Simulation summary

SrCa3Zr4O12 in Pm, no. 6 / MS0 (remark: doubtful: it includes the strain energy of another functional's geometry) / E_mix (ref. SrZrO3 and CaZrO3, both Pnma) 6.380 meV atom⁻¹
TaIr8 in I4/mmm, no. 139, (100)-oriented surface, 8.2 Å thick layer / MS-PBEl (remark: doubtful: it includes the strain energy of another functional's geometry) / surface formation energy 3.33 J m⁻²
Pb2SO4F2 in C2/c, no. 15, (001)-oriented surface, 16.4 Å thick layer / MS0 / valence band maximum below the vacuum level 5.94 eV
Pt4In in Imma, no. 74, (001)-oriented surface, 6.9 Å thick layer / DFT-PBEsol / surface formation energy 1.88 J m⁻²
γ-germanium monoselenide in P6_3mc, no. 186, Sn_Ge (site 1 of 2), on 1 of 16 sublattice sites / DFT (LDA) (remark: doubtful: it includes the strain energy of another functional's geometry) / substitution energy E_sub -0.07 eV
kagome-staircase nickel orthovanadate / HLE16 / max. atomic spin moment m_s 1.467 Bohr magnetons [experiment: ordered moment = 2.4 μB (single crystal, for Ni, 0.1 K, single-crystal neutron diffraction)]
Zr6Ga2P in P-62m, no. 189 / DFT (r2SCAN) / mass density 6.614 g/cc / ⟨d_NN⟩ 2.797 Å / lattice parameter a 7.461 Å / cell parameter along the c axis 3.738 Å / average bond length from Ga to its 9 closest atoms 2.912 Å
Mg2Pb2Se3Te in P1, no. 1, (010)-oriented surface, 10.4 Å thick layer / hybrid DFT (HSE06) (remark: doubtful: the cell's symmetry or starting geometry may have kept it from a lower structure) / surface formation energy 0.38 J m⁻²
Fe2PdAl2B2 in Cmmm, no. 65, (100)-oriented surface, 5.8 Å thick layer / HISS / magnetization M 0.74 μB/atom
monoclinic ZrO2 in P21/c, Rh substituting for Zr, 1 in 8 / DFT (r2SCAN) / substitution energy E_sub 9.94 eV
DyAgSb2 in P4/nmm, no. 129 / MS-B86bl / magnetization M 1.18 μB/atom [experiment: saturation moment per atom = 2.525 μB (in a saturating field, in the basal plane, 2 K, magnetisation)]
LaZrPd2Sb2, (11-20) film, about 9 Å thick (on the ordered crystal's own axes), with Gd for the outermost La / DFT (r2SCAN) (remark: doubtful: the cells may be in different spin or electronic states, so their differences needn't come from the stated change) / work function 4.03 eV